{"compound": "Nb2Mo5", "space_group": "C2/m, No. 12", "method": "r2SCAN", "volume [Å³/atom]": 16.2}
{"compound": "Ti3Sn2S3Se7", "space_group": "P3m1", "method": "rev-vdW-DF2", "volume [Å³/atom]": 22.8}
{"compound": "Ti2NbCo3", "space_group": "Amm2, No. 38", "system": "at a pressure of 2.5 GPa", "method": "PBEsol", "volume [Å³/atom]": 13.1}
{"compound": "Pb3Cd3SSe5", "space_group": "P3m1", "method": "r2SCAN", "volume [Å³/atom]": 33.0}
{"compound": "zinc aluminum selenide", "space_group": "R-3m, No. 166", "system": "+1% equibiaxial strain in (0001)", "method": "HSE06+D3", "volume [Å³/atom]": 23.9, "expt.": "unstrained ZnAl2Se4 (I-4): volume 23.58 Å³/atom (diffraction)"}
{"compound": "Co2Ag2Ir3", "space_group": "Cm, No. 8", "system": "+0.8% equibiaxial strain in (001)", "method": "SevenNet-0 (machine-learned potential)", "remark": "doubtful: it relaxed to a cell whose proportions differ from the given one's by over 8%", "volume [Å³/atom]": 14.7}
{"compound": "rock-salt stannous telluride", "space_group": "Fm-3m, No. 225", "method": "PET-OMat-S (machine-learned potential)", "volume [Å³/atom]": 32.8, "expt.": "volume 31.45 Å³/atom (diffraction)"}
{"compound": "Ga5N3PAs", "space_group": "R3m, No. 160", "method": "PET-MAD-S 1.6 (machine-learned potential)", "volume [Å³/atom]": 14.9}